First-principles data

Q: What does GGA-PBEsol give for tetragonal HfO2 (-1% (110) biaxial strain)?
A: The unit-cell edge length a is 3.542 Å, the c lattice constant is 5.080 Å, the density ρ is 10.97 g cm⁻³, the average nearest-neighbor distance is 2.058 Å, the minimum distance from Hf to its nearest neighbors is 2.058 Å and the distance from Hf to its farthest first-shell neighbor is 2.058 Å.
Experiment gives unstrained HfO2 (phase not stated) a density of 10.1 g/cm³.

Q: What does GGA-PBEsol give for trigonal ordered CdS0.5Se0.5 (#156) (-1.5% (0001) biaxial strain)?
A: The unit-cell edge length a is 4.141 Å, the c lattice constant is 6.959 Å, the density ρ is 5.397 g cm⁻³, the average nearest-neighbor distance is 2.535 Å, the minimum distance from Cd to its nearest neighbors is 2.511 Å and the distance from Cd to its farthest first-shell neighbor is 2.625 Å.

Task: estimate the GGA-PBEsol result for orthorhombic HfSnGe2O8 (#35).
Answer: unit-cell edge length a 6.498 Å, cell length b 6.537 Å, c lattice constant 6.124 Å, density ρ 7.281 g cm⁻³, average nearest-neighbor distance 1.930 Å and minimum distance from O to its nearest neighbors 1.899 Å

Task: estimate the GGA-PBEsol result for orthorhombic PbTaP2Cl (#46).
Answer: unit-cell edge length a 9.923 Å, cell length b 6.723 Å, c lattice constant 6.697 Å, density ρ 7.218 g cm⁻³ and average nearest-neighbor distance 2.480 Å

Q: What does GGA-PBEsol give for orthorhombic GeSi5 (#44) (at 2 GPa)?
A: The unit-cell edge length a is 3.847 Å, the cell length b is 11.54 Å, the c lattice constant is 5.439 Å, the density ρ is 2.931 g cm⁻³ and the average nearest-neighbor distance is 2.345 Å.

Task: estimate the GGA-PBEsol result for orthorhombic HfNbTi2O8 (#35).
Answer: unit-cell edge length a 6.623 Å, cell length b 6.696 Å, c lattice constant 6.083 Å, density ρ 6.096 g cm⁻³, average nearest-neighbor distance 1.977 Å and minimum distance from Hf to its nearest neighbors 2.059 Å

Task: estimate the GGA-PBEsol result for a sheet of GeTiO3.
Answer: unit-cell edge length a 4.980 Å, average nearest-neighbor distance 1.916 Å and thickness excluding van der Waals radii 4.054 Å

Task: estimate the GGA-PBE result for tetragonal Sc2O2Se (#139).
Answer: unit-cell edge length a 3.625 Å, c lattice constant 11.39 Å, density ρ 4.459 g cm⁻³ and average nearest-neighbor distance 2.292 Å

Task: estimate the GGA-PBEsol result for rhombohedral PbB2GeO6 (#148) (+1.5% (0001) biaxial strain).
Answer: unit-cell edge length a 4.878 Å, c lattice constant 16.21 Å, density ρ 5.928 g cm⁻³, average nearest-neighbor distance 1.557 Å, minimum distance from B to its nearest neighbors 1.386 Å and distance from B to its farthest first-shell neighbor 1.386 Å

Q: What does GGA-PBE give for beta-Si3N4 (P63/m) (-1% biaxial strain in the (0001) plane)?
A: The unit-cell edge length a is 7.584 Å, the c lattice constant is 2.938 Å, the density ρ is 3.184 g cm⁻³, the average nearest-neighbor distance is 1.732 Å, the minimum distance from Si to its nearest neighbors is 1.729 Å and the distance from Si to its farthest first-shell neighbor is 1.743 Å.
Experimentally, unstrained Si3N4 (P63/m) has a = 7.602, c = 2.906 Å (150 K, diffraction). Experimentally, unstrained Si3N4 (β, P63/m) has a density of 3170 kg/m³, or 3.17 g/cm³.

Q: What does GGA-PBEsol give for Ni8GeSi7 (Cm) (-1% biaxial strain in the (001) plane)?
A: The unit-cell edge length a is 11.01 Å, the cell length b is 6.619 Å, the c lattice constant is 5.201 Å, the density ρ is 6.472 g cm⁻³, the average nearest-neighbor distance is 2.269 Å and the minimum distance from Ni to its nearest neighbors is 2.250 Å.

Q: What does GGA-PBEsol give for cubic Li2AuSn (#216)?
A: The unit-cell edge length a is 6.451 Å, the density ρ is 8.153 g cm⁻³ and the average nearest-neighbor distance is 2.793 Å.
In the lab, it shows a = 6.438 Å (diffraction).

Q: What does DFT-LDA give for cubic AlGe2TaO6 (#225)?
A: The unit-cell edge length a is 7.601 Å, the density ρ is 6.794 g cm⁻³ and the average nearest-neighbor distance is 2.027 Å.

Q: What does GGA-PBEsol give for Sn4Ge3C (P-43m)?
A: The unit-cell edge length a is 5.838 Å, the density ρ is 5.880 g cm⁻³, the average nearest-neighbor distance is 2.411 Å, the minimum distance from Sn to its nearest neighbors is 2.285 Å and the distance from Sn to its farthest first-shell neighbor is 2.285 Å.

Q: What does GGA-PBE give for δ-Ni5Ga3 (uniaxial [100] strain of +3%)?
A: The unit-cell edge length a is 6.980 Å, the cell length b is 7.468 Å, the c lattice constant is 3.705 Å, the density ρ is 8.643 g cm⁻³, the average nearest-neighbor distance is 2.480 Å and the minimum distance from Ga to its nearest neighbors is 2.439 Å.
Experiment gives Ni5Ga3 (Cmmm) a = 6.72, b = 7.53, c = 3.77 Å (diffraction, on the paper's own axes).

Task: estimate the GGA-PBE result for TaNbC (Pm).
Answer: unit-cell edge length a 4.974 Å, cell length b 3.130 Å, c lattice constant 10.85 Å, density ρ 11.25 g cm⁻³, average nearest-neighbor distance 2.195 Å and β (conventional cell) 90.04 degrees

Task: estimate the GGA-PBE result for Rb4Si2GeCS2 (Cm) (+1.6% uniaxial strain along [100]).
Answer: unit-cell edge length a 14.67 Å, cell length b 5.962 Å, c lattice constant 7.404 Å, density ρ 3.095 g cm⁻³, average nearest-neighbor distance 2.572 Å and minimum distance from Si to its nearest neighbors 1.816 Å

Task: estimate the r²SCAN result for orthorhombic ordered W0.5Mo0.5O3 (#74) (uniaxial [010] strain of +0.5%).
Answer: unit-cell edge length a 7.490 Å, cell length b 7.525 Å, c lattice constant 8.016 Å, density ρ 5.525 g cm⁻³, average nearest-neighbor distance 1.814 Å and minimum distance from Mo to its nearest neighbors 1.720 Å

Q: What does PBE+U give for trigonal Pb3ZnV2O9 (#164)?
A: The unit-cell edge length a is 5.613 Å and the c lattice constant is 7.001 Å.

Task: estimate the r²SCAN result for orthorhombic InGaNSb (#26) (uniaxial [001] strain of -2%).
Answer: unit-cell edge length a 3.992 Å, cell length b 6.966 Å, c lattice constant 6.063 Å, density ρ 6.309 g cm⁻³, average nearest-neighbor distance 2.198 Å and minimum distance from Sb to its nearest neighbors 2.629 Å

Q: What does GGA-PBE give for orthorhombic AgCuHgI4 (#16) (+2.4% (100) biaxial strain)?
A: The unit-cell edge length a is 6.095 Å, the cell length b is 6.575 Å, the c lattice constant is 6.693 Å, the density ρ is 5.445 g cm⁻³, the average nearest-neighbor distance is 2.708 Å and the minimum distance from Cu to its nearest neighbors is 2.638 Å.

Task: estimate the DFT-LDA result for sphalerite (ZnS).
Answer: unit-cell edge length a 5.305 Å, density ρ 4.335 g cm⁻³, average nearest-neighbor distance 2.297 Å, minimum distance from S to its nearest neighbors 2.297 Å and distance from S to its farthest first-shell neighbor 2.297 Å
In the lab, ZnS (F-43m) shows a = 5.423 Å (sphalerite, containing 0.16 wt% Fe) and a density of 4.09 g/cm³ (sphalerite).

Q: What does r²SCAN give for monoclinic Hf2Sn2S7Se (#8) (uniaxial [001] strain of +1%)?
A: The unit-cell edge length a is 12.83 Å, the cell length b is 7.358 Å, the c lattice constant is 7.433 Å, the density ρ is 5.183 g cm⁻³, the average nearest-neighbor distance is 2.558 Å and the minimum distance from S to its nearest neighbors is 2.514 Å.

Task: estimate the GGA-PBEsol result for GeSi13 (R3m) (+1.2% biaxial strain in the (0001) plane).
Answer: unit-cell edge length a 3.898 Å, c lattice constant 65.67 Å, density ρ 2.523 g cm⁻³, average nearest-neighbor distance 2.357 Å, minimum distance from Ge to its nearest neighbors 2.391 Å and distance from Ge to its farthest first-shell neighbor 2.402 Å